Within DFT-LDA, demicheleite-(Cl) (bismuth sulfochloride) (+1% biaxial strain in the (001) plane, other dimensions held) is found to have a hole effective mass (harmonic mean over directions) of 0.686 m_0.

Within rigid-ion Morse (force field), Ge2O8SiZr (Cmmm) (+1.6% biaxial strain in the (001) plane, other dimensions held) is found to have a strain energy of 9.217 meV/atom and a mean in-plane stress σ_∥ (positive = tensile) of 8.798 GPa.

Within MACE-MPA-0 (machine-learned potential), Ag2AuSn (Pmm2) is found to have a lowest zone-center optical phonon frequency (negative if imaginary) of 42.21 cm-1.

AgCoCu2 (Pmm2) (-1.6% uniaxial strain along [001]) was studied in DFT (PBEsol), where its net magnetization equals 0.39 μB/atom.

Within MACE-MPA-0 (machine-learned potential), TaCo3 (P3m1) (at 5 GPa) is found to have an average volume per atom of 12.2 Å3/atom. Experiment gives TaCo3 (Pm-3m) at ambient pressure a volume of 12.36 Å³/atom (diffraction).

HfN2V (P-6m2) (+1.2% biaxial strain in the (0001) plane) was studied in r2SCAN meta-GGA, where its near-Fermi-level density of states (DOS, window half-width ≈ 0.2 eV) equals 0.508 states/eV per atom, its mean Fermi velocity ⟨v_F⟩ equals 3.125 10⁵ m/s, its strain energy equals 5.109 meV/atom and its mean in-plane stress σ_∥ (positive = tensile) equals 6.937 GPa.

CaSrZr2O6 (Cmmm) was studied in rigid-ion Morse (force field), where its average volume per atom equals 13.7 Å3/atom.

Within DFT (PBEsol), AgCo3 (Pmmm) is found to have a calculated density of 9.790 g/cm3, a mean NN distance of 2.401 Å, an a-axis lattice constant of 2.598 Å, a b lattice parameter of 3.462 Å, a c lattice constant of 5.367 Å and an average distance from the Ag site to its 12 nearest neighbors of 2.653 Å.